Simulation summary

HfTi3N2(010) surface [Amm2]
functional: GGA-PBEsol
work function: 3.63 eV

rock-salt strontium monoselenide(100) surface
functional: r²SCAN
ionisation energy: 4.75 eV

AgMgGaSe3 [C2221]
functional: a search for surface states (r²SCAN)
remark: may differ on a face or cut of like energy
theoretical part of the energy gap Eg taken up by surface states: 0.00 eV
theoretical extension of filled surface states into the gap from the valence band edge: 0.00 eV
theoretical extension of empty surface states into the gap from the conduction band edge: 0.00 eV

BaY2F8 [C2/m]
functional: r²SCAN
magnetization M: 0.00 μB/atom

ScCo2Ni2InSn2(112) surface [P-4m2]
functional: r²SCAN
surface formation energy: 0.98 J/m²

SrPb3S4 [Pm-3m]
functional: r²SCAN+rVV10
shear modulus μ: 32 GPa
Young's modulus E: 82 GPa

Fe2NiB(101) surface [Pnma]
functional: r²SCAN
work function: 4.55 eV

ScSiTe3 [P21/m]
functional: r²SCAN+rVV10
energy of exfoliation: 19.7 meV/Å²
non-dispersion part of the exfoliation energy: 4.31 meV/Å²

ZrMnAl [Amm2], (100) surface
functional: PET-MAD, on structures that it relaxed and DFT didn't
remark: on the MnAl2 side of (100), next to Mn
CH4 dissociation barrier starting from the gas-phase molecule, with energies and relaxed structures from a machine-learned interatomic potential: 0.439 eV
dissociation barrier of adsorbed CH4 (MLIP, on MLIP-relaxed structures): 0.63 eV
energy of the CH4 dissociation transition state, optimised and evaluated with a machine-learned interatomic potential: 0.44 eV

ScPd2Au(001) surface [Pmmn]
functional: r²SCAN+rVV10
surface formation energy: 1.67 J/m²

RbSb2Se4 [P-1]
functional: an optimally tuned hybrid (PBE-based)
tuned fraction of short-range exact exchange: 29.0 %
Wannier function spread (tuning orbital): 2.40 Å²

SrAg2SiS4 [I-42m]
functional: G0W0@r²SCAN (with r²SCAN's spin-orbit coupling added)
theoretical Eg^dir (G0W0+SOC): 2.76 eV
theoretical difference between the direct and fundamental band gaps (G0W0+SOC): 0.85 eV

ScW15Rh48 [Fmm2]
functional: r²SCAN
shear modulus μ: 148 GPa
Young's modulus E: 381 GPa

InAlP2 [P-4m2]
functional: r²SCAN
formation energy: -0.55 eV per atom

RbGd2CuTe4(130) surface [Cmcm]
functional: r²SCAN+rVV10
surface formation energy: 0.45 J/m²

γ-dinickel orthosilicate
functional: r²SCAN+U
noncollinear stabilization energy relative to the most stable collinear configuration: 0.6 meV per magnetic atom
energy lowering due to spin noncollinearity with the structure frozen: 0.6 meV per magnetic atom
energy gain of noncoplanar order over the lowest coplanar or collinear state: 0.0 meV per magnetic atom
stabilisation energy of the lowest-energy order found (collinear or non-collinear) with respect to the candidate's own magnetic order: 1.1 meV per magnetic atom
relative spin angle θ for the closest neighbors that are not collinear: 45 °
net moment per magnetic atom from an unconstrained noncollinear calculation: 0.00 μB

ScVO4 (scandium orthovanadate) [Cmcm]
functional: HSE
n-type Fermi surface complexity factor Nv*K* from HSE06: 1.1
me* (HSE06, lightest direction): 0.72 m0
largest principal electron effective mass (HSE06): 2.18 m0
min[E_CB2(k) − E_CB1(k)] for k near the CBM (HSE06): 0.43 eV
assured electron complexity factor (HSE06): 1.1
assured conduction-band density of states effective mass at the HSE06 level: 1.19 m0

AgInTeSe(012) surface [I212121]
functional: r²SCAN
r2SCAN-calculated energy of nondissociative adsorption of CH4: -0.09 eV

SrZnO2 (strontium zincate) [Pnma]
functional: r²SCAN
cell volume per atom: 13.7 Å^3/atom
observed: volume 13.90 Å³/atom (diffraction)

Cu2ZnGeTeS3(001) surface [Cm]
functional: r²SCAN
remark: may be polar
surface formation energy: 0.86 J/m²

Sr2MgGe2O7(111) surface [P-421m]
functional: r²SCAN
surface formation energy: 1.06 J/m²

NbGaGe [Fdd2]
functional: r²SCAN
cell volume per atom: 16.3 Å^3/atom

AgAsSe2 [R-3m]
functional: r²SCAN
ρ_calc: 6.59 g cm⁻³
formation energy ΔEcp relative to the most competing phases: 69 meV/atom
cohesion energy: 2.78 eV per atom

V4GaC3 [P63/mmc], single phosphorus impurity atom
functional: r²SCAN
E_sol(P_C): 1.83 eV
C-site substitutional solution enthalpy of P at solute saturation: 2.87 eV
change in supercell volume on replacing one carbon atom with phosphorus: 10.1 Å^3